* intermetallic CoFe8Pd3 in P2/m: PBEsol+DMFT largest lasting moment of a d shell in the paramagnet 2.293 μB, largest instantaneous moment of a d shell 2.631 μB
* intermetallic WMoRuNi in Pmm2, uniaxial strain ∥ [010]: -0.8%: AM05 calculated band gap 0.00 eV
* ZnWSe4 (zinc tungsten selenide) in P2/c: PBEsol density 7.148 g/cm³, mean distance to the nearest neighbour 2.434 Å, lattice constant a 5.647 Å, lattice constant b 7.530 Å, lattice constant c 6.174 Å, β of the conventional cell 90.65 °
* Hf2ZrVSe8 (hafnium zirconium vanadium selenide) in C2/m: rev-vdW-DF2 formation energy -1.14 eV/atom
* zinc molybdenum oxide in I41/a: vdW-DF3-opt1 volume 11.0 Å³/atom; vs expt.: ZnMoO4 (P-1): volume 14.27 Å³/atom (diffraction)
* Cs3RbSe2 in P-4m2: LDA lowest optical phonon at the zone centre (negative if imaginary) 36.20 cm⁻¹
* ordered HfCuSn0.5Si0.5As in P-4m2: PET-OMat-S (machine-learned potential) (remark: without LO-TO splitting) highest zone-center phonon frequency 293 cm-1
* CuMnS2 (copper manganese sulfide) in P63/mmc: MACE-MPA-0 (machine-learned potential) elastic constant C44 21.16 GPa, Poisson's ratio (Hill average) 0.288, longitudinal speed of sound in a polycrystal 4.815 km/s, transverse speed of sound in a polycrystal 2.626 km/s, elastic Debye temperature 341.4 K
* MgMnSe2 in P-4m2, +2% biaxial strain in the (001) plane, other dimensions held: TASK hole mass (harmonic mean over directions) 0.519 m_e, largest spin moment on one atom 4.485 μB
* intermetallic ScCoZn in Imma, +1% (100) biaxial strain: r2SCAN lattice constant a 4.962 Å, lattice constant b 5.220 Å, lattice constant c 6.837 Å, density 6.349 g/cm³, mean distance to the nearest neighbour 2.592 Å, shortest distance from Co to its first shell of neighbours 2.483 Å
* Sr2Fe2OSe2F2 in I4/mmm, spins antiparallel between neighbouring (101) planes: BEEF-vdW (remark: doubtful: it includes the strain energy of another functional's geometry) energy relative to the ferromagnetic start 66.45 meV per Fe atom
* intermetallic IrCo2AgAl4 in R-3m: MACE-MPA-0 (machine-learned potential) formation energy -0.48 eV/atom
* ordered CdSnAs0.5Sb1.5 in C2: PBEsol (remark: without LO-TO splitting) highest zone-center phonon frequency 205 cm-1
* C3H3BrN2O3 in P21/m: LDA volume 10.7 Å³/atom
* ordered PbGe0.25Si1.75 in P3m1, at p = 4 GPa: r2SCAN (remark: doubtful: the cell's symmetry or starting geometry may have kept it from a lower structure) lattice constant a 3.713 Å, lattice constant c 24.46 Å, density 6.243 g/cm³, mean distance to the nearest neighbour 2.477 Å, shortest distance from Pb to its first shell of neighbours 2.650 Å, longest distance from Pb to its first shell of neighbours 3.048 Å
* Ba3PbO5 (barium lead oxide) in P-43m: LDA (remark: doubtful: it includes the strain energy of another functional's geometry) formation energy -2.27 eV/atom